DFT results

1. LiC [Immm]: HSE06@PBE computed minimum direct energy gap 4.706 eV
2. InGa2AlAs4 [R3m, No. 160], (11-20) facet, 4.1 Å thick film: DFT (PBE) surface formation energy 0.4 J/m2
3. TiSi3C4 [P3m1, No. 156], (11-20) facet, 4.7 Å thick film: DFT (PBEsol) WF 4.8 eV
4. Cd2SSe [P3m1, No. 156], (11-20) facet, 8.6 Å thick film: HSE06@PBE valence band maximum below the vacuum level 6.6 eV
5. PtPdGeSi [Pmc21, No. 26]: r2SCAN meta-GGA near-Fermi-level density of states (DOS, window half-width ≈ 0.4 eV) 0.267 states/eV per atom
6. β-lithium arsenate, Cl incorporated on the O sublattice (site 3 of 3), 1 out of 16: MACE-MPA-0 (machine-learned potential) substitution energy 2.7 eV
7. FeNiTi2O6 [R3]: DFT (PBEsol) maximum local spin moment 3.650 μB
8. Cs2GeF6 (cesium hexafluorogermanate) [Fm-3m, No. 225]: DFT (PBEsol) average volume per atom 20 Å^3/atom [experimental value: volume 20.18 Å³/atom (diffraction)]
9. In4As3P [P-43m, No. 215]: GFN1-xTB (tight binding) compression modulus 56 GPa
10. BaHg [Pm-3m, No. 221], Cd incorporated on the Hg sublattice, 1 out of 16: PBE+D3(BJ) near-Fermi-level density of states (DOS, window half-width ≈ 0.4 eV) 0.753 states/eV per atom
11. CrPt3Se8, sheet: r2SCAN meta-GGA (remark: not the ground state) maximum local spin moment 2.811 μB
12. GeSi3C4 [P3m1], As substituting for C (site 1 of 4), 1 in 16: DFT (PBEsol) (remark: doubtful) substitution energy 3.6 eV
13. wurtzite boron nitride: DFT (PBEsol) formation enthalpy -1.4 eV atom⁻¹ [experimental value: formation enthalpy -262 kJ/mol (w-BN (wurtzitic), 298 K, derived from measured w-BN to h-BN transformation enthalpy, differential scanning calorimetry)]
14. zabuyelite (lithium carbonate), (001) facet, 8.4 Å thick film: r2SCAN meta-GGA valence band maximum below the vacuum level 6.4 eV
15. YSc2Al2N5 [C2/m, No. 12]: SevenNet-0 (machine-learned potential) highest phonon frequency at q = 0 for the cell used in the calculation 617.4 1/cm
16. Sr2MgH6 [P-3m1, No. 164], (10-10) facet, 9.4 Å thick film: DFT (PBE) (remark: doubtful: it includes the strain energy of another functional's geometry) surface formation energy 0.7 J/m2
17. FeNiB2 [Pmn21, No. 31], (100) facet, 7.7 Å thick film: DFT (PBEsol) (remark: doubtful) WF 5.2 eV
18. WGeSi [Cmcm, No. 63], (001) facet, 11.6 Å thick film: r2SCAN+rVV10 (remark: doubtful: it includes the strain energy of another functional's geometry) surface formation energy 2.4 J/m2
19. AlN (aluminum nitride), neutral N vacancy in a sheet, 32-atom supercell: DFT (PBE) out-of-plane distance between the outermost atoms 0.000 angstrom, average outward breathing displacement of the defect's nearest neighbours -0.055 angstrom, maximum atomic displacement in the host lattice 0.055 angstrom
20. MgZn2O3 [Imm2, No. 44], Mn incorporated on the Zn sublattice, with 25% manganese: r2SCAN meta-GGA lattice constant a 3.249 angstrom, b-axis length 9.731 angstrom, c 4.575 angstrom, average distance from the impurity site to the 4 nearest atoms 2.040 angstrom, relative variation of the volume per atom 1.859 %
21. wurtzite zinc sulfide [P63mc, No. 186], (11-20) facet, 7.6 Å thick film: PBE+D3(BJ) valence band maximum below the vacuum level 6.2 eV [experimental value: ZnS (phase not stated): ionisation energy 7.5 eV (photothreshold)]
22. ZrSeTe [P3m1, No. 156], sheet, thickness 1 layer: PBE+D3(BJ) mean NN distance 2.754 angstrom, out-of-plane distance between the outermost atoms 3.402 angstrom, lattice constant a 3.830 angstrom
23. TiVCo2Si2 [Pmn21], (100) surface, 3.6 Å film: r2SCAN meta-GGA near-Fermi-level density of states (DOS, window half-width ≈ 0.2 eV) 0.972 states/eV per atom
24. Ca2NI [R-3m], (11-20) surface, 3.8 Å film: HSE06@PBE valence band maximum below the vacuum level 4.1 eV
25. scheelite-type lead tungstate [I41/a, No. 88]: HSE06@PBE computed band-gap energy 4.4 eV [experimental value: optical gap 4.3 eV (exciton peak from polarized reflectivity)]
26. Ti3HfCN3 [P4/mmm], S substituting for N (next to 6 Ti), 1 in 12: DFT-LDA near-Fermi-level density of states (DOS, window half-width ≈ 0.4 eV) 0.376 states/eV per atom
27. TaMoS2Se2 [P-6m2], neutral Cu interstitial, 24-atom cell, from the pure elements: r2SCAN+D3(BJ)-ATM formation enthalpy -0.3 eV
28. Sn3GeO8 [Pmmm, No. 47], neutral Sn vacancy (site 1 of 3), 24-atom supercell: DFT-LDA computed largest eigenvalue gap in the neighborhood of the Fermi level 0.839 eV, computed gap between the highest occupied and lowest unoccupied levels 0.000 eV
29. sulvanite-type Cu3TaS4 [P-43m]: DFT (PBEsol) directionally averaged hole effective mass (harmonic mean) 0.762 m₀
30. PdNiGe2 [Pmn21, No. 31], (100) facet, 5.3 Å thick film: DFT-LDA WF 4.5 eV
31. AlV [P-6m2, No. 187], (11-20) facet, 6.8 Å thick film: DFT (PBE) (remark: doubtful: it includes the strain energy of another functional's geometry) surface formation energy 1.9 J/m2
32. InGa5P6 [P3m1, No. 156], neutral In-on-P antisite defect (site 5 of 6), 36-atom supercell, referenced to the pure elements: DFT (PBE) formation enthalpy 2.9 eV